cubic perovskite SnPbO3 by B3LYP → theoretical smallest direct gap 4.448 eV [measured: SnPbO3 (Fd-3m): band gap 2.8 eV (powder, UV-vis diffuse reflectance)]
K2NiF4-type ZrSr2O4 by GGA-PBEsol → volume 15.3 Å³ per atom
GaBNP (P-6m2, no. 187) by LDA → formation energy -0.17 eV per atom
Ga5In5CoLa2 (I-4m2, no. 119), under biaxial strain of +0.5% in the (100) plane by r²SCAN → density of states within about 0.4 eV of the Fermi level 0.302 states/eV per atom, energy relative to the unstrained cell 0.268 meV/atom, mean in-plane stress, positive in tension 0.383 GPa
GaSBr (Pmmn) by rev-vdW-DF2 → bulk modulus 28 GPa
VNb (Pm-3m, no. 221) by GGA-PBE → theoretical band gap 0.00 eV
ordered Sc0.6In0.4N (I4/mmm, no. 139) by revTPSS → formation energy -1.10 eV per atom
LaTeCl (P4/nmm, no. 129), uniaxial [110] strain of -3.6%, laterally clamped by PET-OMat-S (machine-learned potential) → energy relative to the unstrained cell 13.09 meV/atom, uniaxial stress, positive in tension -4.299 GPa
AlPtFeMn (F-43m, no. 216) by GGA-PBEsol → lowest optical phonon at the zone centre (negative if imaginary) 188.9 cm⁻¹
FeK2S2O6 (C2/m, no. 12) by PBE+U → largest spin moment on one atom 3.760 μB
ordered Ni2Ge0.75Si0.25 (Pmm2, no. 25), uniaxial [010] strain of -0.75% by r²SCAN → density of states within about 0.4 eV of the Fermi level 0.530 states/eV per atom, energy relative to the unstrained cell 0.560 meV/atom, uniaxial stress, positive in tension -2.100 GPa
SbInS2Te (Imm2, no. 44) by PET-OMat-S (machine-learned potential) → formation energy -0.16 eV per atom
BiZn (Pbca, no. 61) by PET-OMat-S (machine-learned potential) → volume 28.3 Å³ per atom [measured: BiZn (P63mc): volume 33.44 Å³/atom (diffraction)]
K3IBr2 (P-3m1, no. 164) by MACE-MPA-0 (machine-learned potential) → elastic constant C44 8.33 GPa
bcc Fe, under biaxial strain of +1% in the (001) plane by GGA-PBEsol → theoretical band gap 0.00 eV [measured: unstrained Fe (Im-3m): band gap 0 eV (a metal, no gap)]
CdBaOS (Cmcm, no. 63) by MACE-MPA-0 (machine-learned potential) → bulk modulus 56 GPa
TiSi2NbC4 (P3m1, no. 156), under biaxial strain of -1.6% in the (0001) plane by GGA-PBEsol → density of states within about 0.2 eV of the Fermi level 0.318 states/eV per atom, energy relative to the unstrained cell 8.271 meV/atom, mean in-plane stress, positive in tension -7.005 GPa
Zr2HfTaGe4 (Pmmm), +1% biaxial strain in the (010) plane, other dimensions held by GGA-PBE → mean distance to the nearest neighbour 2.753 Å, shortest distance from Zr to its first shell of neighbours 2.753 Å, longest distance from Zr to its first shell of neighbours 2.772 Å
layered TiLiO2 by AM05 → density of states within about 0.2 eV of the Fermi level 0.401 states/eV per atom, mean Fermi velocity 3.824 10⁵ m/s
PbTe (Fm-3m, no. 225), under 4 GPa by r²SCAN → Poisson's ratio (Hill average) 0.276, longitudinal speed of sound in a polycrystal 3.422 km/s, transverse speed of sound in a polycrystal 1.904 km/s, elastic Debye temperature 198.4 K [measured: PbTe (Fm-3m) at ambient pressure: transverse speed of sound 1559 m/s; PbTe (NaCl type, Fm-3m) at ambient pressure: longitudinal speed of sound 2900 m/s, Debye temperature 127 K (298 K, diffraction, X-ray Debye-Waller factors); PbTe (rock salt, Fm-3m) at ambient pressure: Poisson's ratio 0.28 (ultrasonic sound velocity)]
ordered Ba0.5Sr0.5Zr0.5Ti0.5O3 (F-43m, no. 216), under biaxial strain of -2% in the (001) plane by GLLB-SC → theoretical smallest direct gap 4.783 eV
fcc Ti by r²SCAN → density of states within about 0.2 eV of the Fermi level 1.572 states/eV per atom, mean Fermi velocity 3.454 10⁵ m/s
BaGeF6 (R-3m), +2.4% biaxial strain in the (0001) plane, other dimensions held by MACE-MPA-0 (machine-learned potential) → lowest optical phonon at the zone centre (negative if imaginary) 48.38 cm⁻¹
Ti3SnPb2O9 (P4/mmm, no. 123), under 8 GPa by LDA → volume 11.3 Å³ per atom